columbite-type MgV2O6 (Pbcn) was studied in r²SCAN, where its low-frequency dielectric constant equals 22.
Within HSE06, ScMo₂O₆ (P2₁/c) is found to have a low-frequency dielectric constant of 28.
BiAuO2 (P21/m) was studied in r²SCAN, where its low-frequency dielectric constant equals 27.
Cs₃Mg₂Cl₇ (I4/mmm) was studied in r2SCAN+rVV10, where its low-frequency dielectric constant equals 6.
Mg₄Mo₂O₉ (P3̄c1) was studied in r²SCAN, where its low-frequency dielectric constant equals 18.
Within r2SCAN+D4, Sb₂Si₃O₉ (P6₃/m) is found to have a low-frequency dielectric constant of 7.
Within HSE06, Bi₂WO₆ (Aea2) is found to have a low-frequency dielectric constant of 38. Measurements on Bi2WO6 (russellite, Pca21) find a static permittivity of 60 (298 K).
ZrMoO5 (C2/c) was studied in HSE06, where its low-frequency dielectric constant equals 28.
Zn₃Mo₂O₉ (P2₁/m) was studied in HSE06, where its low-frequency dielectric constant equals 9.
Within HSE06, Pr₃Re₂O₉ (P1̄) is found to have a low-frequency dielectric constant of 24.
CaSi2B2O8 (P-1) was studied in r²SCAN, where its low-frequency dielectric constant equals 16. As measured, CaSi2B2O8 (Pnma) has a static permittivity of 6.74 (by parallel-plate capacitance, on a single crystal).
Within r²SCAN, Ag2Te4O11 (P-1) is found to have a low-frequency dielectric constant of 21.